Computed values

| Compound | Space group | Case | Theory | Result | experimental value |
|---|---|---|---|---|---|
| monoclinic WSSe | Cm, monoclinic | two-dimensional structure, 1 layer | GGA-PBE | hole mass (harmonic mean over directions) 0.458 m_e | - |
| AlB2-type titanium diboride | P6/mmm, hexagonal | - | PET-OMat-S (machine-learned potential) | volume 8.6 Å³ per atom | volume 8.59 Å³/atom (diffraction) |